DFT results

Crystal; Space group; experiment; Method; Atomic volume [Å³ per atom]
NaNi2O4; P2_1/m; -; r²SCAN+U; 10.9
rutile-type MnF2; -; volume 13.11 Å³/atom (diffraction); PBE; 13.5